compound, space group, case, theory, result, experiment
rock-salt ZrC, Fm-3m, +1.5% biaxial strain in the (001) plane, BLYP, ρ0 × λ (∥ c) 35.19 10⁻¹⁶ Ω m²; elastic strain energy 8.158 meV/atom; average in-plane stress (tensile positive) 6.330 GPa, -
AlB2-type NbB2, P6/mmm, -, GGA-PBE, ΔEf -0.74 eV per atom, "formation enthalpy -181 kJ/mol (298 K, direct synthesis calorimetry)"
hexagonal close-packed Tc, -, -, PET-OMAD-S (machine-learned potential), C44 114.2 GPa; VRH Poisson's ratio 0.333; longitudinal sound velocity vl (polycrystalline) 5.969 km/s; transverse sound velocity vt of the polycrystalline aggregate 2.985 km/s; Debye characteristic temperature from elastic data 413.6 K, "Poisson's ratio 0.31 (hcp), longitudinal speed of sound 6220 m/s (hcp, polycrystal, 298 K), transverse speed of sound 3270 m/s (hcp, polycrystal, 298 K), Debye temperature 411 K (A3)"
Li2RhGa, F-43m, -, PET-OMAD-S (machine-learned potential), longitudinal sound velocity vl (polycrystalline) 4.811 km/s; transverse sound velocity vt of the polycrystalline aggregate 2.486 km/s; Debye characteristic temperature from elastic data 353.3 K, -